Computed values

Compound  Space group  System  Method  Remark  Calculated lowest direct band-gap energy E_dir [eV]  expt.
NaAuC2N2  R-3  -  HSE06@PBE  -  2.098  -
trigonal Al₂InP₃  P3m1  -  GW (G0W0@PBE)  -  2.681  -
AlOCl  -  2D form  HSE06  -  7.619  -
orthorhombic Hf₂PbBaO₆  Pmm2  -  GW (G0W0@PBE)  -  4.603  -
monoclinic W₂AgLaO₈  C2/m  -  SCAN  -  3.175  -
MgHg2Zn5Te8  P3m1  -  HSE06@PBE  -  1.032  -
orthorhombic SiGe  Fmmm  -  r2SCAN  -  0.392  -
orthorhombic Zr₂HfPb₃O₉  Cmmm  -  PBE0  -  4.219  -
monoclinic Cd₄SSe₂Te  Cm  -  TASK  -  1.758  -
GeSb₂Te₄  -  2D form, +0.5% in-plane uniaxial strain perpendicular to the shortest lattice vector  HSE06@PBE  -  0.805  -
trigonal PdNa₂C₂  P-3m1  -  HSE06  -  1.600  smallest direct gap = 2.09 eV (powder, diffuse reflectance)
gamma-CuI  F-43m  -2.25% biaxial strain in (111), no Poisson relaxation  LDA  -  1.181  unstrained CuI (F-43m): band gap = 3.0 eV (approximate)
quaternary Heusler VMnCoAl  F-43m  -  rSCAN  -  0.485  -
MoWSeTe₃  -  2D form  HSE06  -  1.640  -
shandite-type SnInCo₃S₂  -  -  HSE06  -  0.995  -
karrooite (MgTi2O5)  Cmcm  +4.5% shear strain between [010] and [001]  LDA  -  2.811  unstrained MgTi2O5 (Cmcm): band gap = 3.6 eV (298 K)
trigonal Al₄GaBN₆  P3m1  -  rSCAN  -  4.015  -
Janus SnSSe  -  +1.6% biaxial strain parallel to (0001)  GW (G0W0@PBE)  -  1.343  -
AlN  Fm-3m  +0.8% biaxial strain in the (111) plane  PBE+D4  -  5.514  AlN (F-43m): smallest direct gap = 5.93 eV (film, spectroscopic ellipsometry)
trigonal Ga₃PSb₂  P3m1  under 4.5 GPa  PBEsol0  doubtful: the step to a band edge, which was taken from another method's bands, may not hold here  0.351  -
trigonal W₄Se₅Te₃  P3m1  -  GLLB-SC  -  1.175  -
InGaSeTe  R3m  -1.2% biaxial strain in the (0001) plane  RPBE+D3  -  0.624  -
W₂SSe₃  -  2D form, -0.8% in-plane uniaxial strain perpendicular to the shortest lattice vector  PBEsol  -  1.704  -
rock-salt PbSe  -  +3% uniaxial strain parallel to [110]  LDA  doubtful: the gap is so narrow that the bands may be crossed or inverted  0.253  unstrained PbSe (rocksalt, Fm-3m): smallest direct gap = 0.29 eV (300 K, direct)
Rb2PdTe2  Immm  +3% biaxial strain in the (001) plane  LDA  -  1.147  -
cubic Sn₃SiC₄  P-43m  +1% biaxial strain parallel to (001)  GW (G0W0@PBEsol)  -  2.143  -
orthorhombic Al₄GaAs₅  Imm2  +1% uniaxial strain parallel to [001]  LDA  -  1.376  -
orthorhombic GaNaK₂As₂  Ibam  -2% biaxial strain parallel to (001)  PBE0@PBE  -  2.401  -
tetragonal PbTi₂SrO₆  P4/mmm  under 2 GPa  r2SCAN  -  2.473  -
tetragonal TiBaO₃  I4/m  +2% biaxial strain parallel to (001)  AM05  -  2.905  unstrained TiBaO3 (P4mm): smallest direct gap = 3.05 eV (298 K, optical absorption)
WMoS2Te2  P3m1  +1.5% biaxial strain in the (0001) plane  rev-vdW-DF2  -  1.208  -
hexagonal CdSe  -  -  HSE06@PBE  -  1.433  band gap = 1.7 eV (bulk)